DFT results

Ga$_{2}$Ag$_{3}$Ca (P6/mmm) by HSE06 => density of states within about 0.2 eV of the Fermi level 0.334 states/eV per atom
Cd$_{4}$S$_{3}$Te (Cm), -1% uniaxial deformation along [100] by N12 => volume 27 Å³/atom
Pb$_{2}$SSe (C2/m) by r²SCAN+rVV10+SOC (remark: doubtful: the gap is so narrow that the bands may be crossed or inverted) => calculated band gap 0.0 eV [experiment: PbS0.5Se0.5 (alloy, Fm-3m): band gap 0.33 eV (300 K)]
SnZrSe$_{3}$Te (P3m1), lattice parameters set to ZrPtSe$_{3}$Te values by LDA => calculated band gap 0.0 eV
CuAgPS$_{4}$ (I$\bar{4}$) by r²SCAN+rVV10 => volume 21 Å³/atom
CdSr$_{2}$Ba (I4/mmm), lattice parameters set to BaSr$_{2}$Zn values by HSE06 => lowest optical phonon at the zone centre (negative if imaginary) 42.57 cm⁻¹
InCdAgSe$_{3}$ (Cm) by LDA (remark: doubtful: it includes the strain energy of another functional's geometry) => formation energy -0.4 eV/atom
rock-salt ZrN (Fm$\bar{3}$m), (111)-plane biaxial strain: -2.4%, cell clamped out of plane by MACE-MPA-0 (machine-learned potential) => lowest optical phonon at the zone centre (negative if imaginary) 456.6 cm⁻¹
Hg$_{2}$CeSr (P4/mmm) by LDA => largest spin moment on one atom 0.825 μB, density of states within about 0.4 eV of the Fermi level 2.849 states/eV per atom, spin polarisation near the Fermi level 54.80 %
Al$_{2}$LaScSi$_{2}$ (P$\bar{3}$m1) by HSE06 (remark: without LO-TO splitting) => highest zone-center phonon 453 cm-1
Ti6GaSi (P-6m2) by PBEsol (remark: without LO-TO splitting) => highest zone-center phonon 301 cm-1
KHSe (R3m) by PBEsol => static dielectric constant 6